DFT results

formula; symmetry; case; theory; remark; top zone-centre optical mode [cm⁻¹]; experimental value
Tl3BiTe4; I4/mmm, No. 139; -; PBEsol; without LO-TO splitting; 102; -
VIr5; P4/mmm; -; r²SCAN; without LO-TO splitting; 280; -
InGa2AlSb4; I-4; +2% uniaxial strain along [110]; PET-MAD-S 1.6 (machine-learned potential); without LO-TO splitting; 295; -
RbK4AuSb2; R-3m, No. 166; -; PBEsol+D4+SOC; without LO-TO splitting; 177; -
Hf2GaBi3; P-4m2, No. 115; -; PET-OMat-S (machine-learned potential); without LO-TO splitting; 158; -
CaNi3ZnAl; P2/m, No. 10; -; HSE06; without LO-TO splitting; 352; -
SiO2; P6322; +2.25% shear strain between [11-20] and [1-100]; r²SCAN; without LO-TO splitting; 1270; unstrained SiO2 (rutile (stishovite), P42/mnm): highest zone-centre phonon 967 cm⁻¹ (Raman scattering)
LiNaHgF6; P312, No. 149; -; PBEsol; without LO-TO splitting; 419; -
Rh2PdZn3; P4/mmm; at 8 GPa; PET-OMAD-S (machine-learned potential); without LO-TO splitting; 247; -
MgHgSe2; R3m, No. 160; -; r²SCAN; without LO-TO splitting; 271; -
In3Ga2As4Sb; R3m; at 1.5 GPa; r²SCAN; without LO-TO splitting; 257; -
PtSiGe; Pmn21; -; PBEsol; without LO-TO splitting; 397; -
Sn4GeSi3; R3m; -; PBEsol; without LO-TO splitting; 432; -
Ca4As2ClI; R-3m, No. 166; -; HSE06; without LO-TO splitting; 238; -
titanium monoselenide; P-6m2, No. 187; -; LDA; without LO-TO splitting; 301; -
fluorine; C2/m, No. 12; at 1.5 GPa; PBEsol+D3(BJ); without LO-TO splitting; 938; -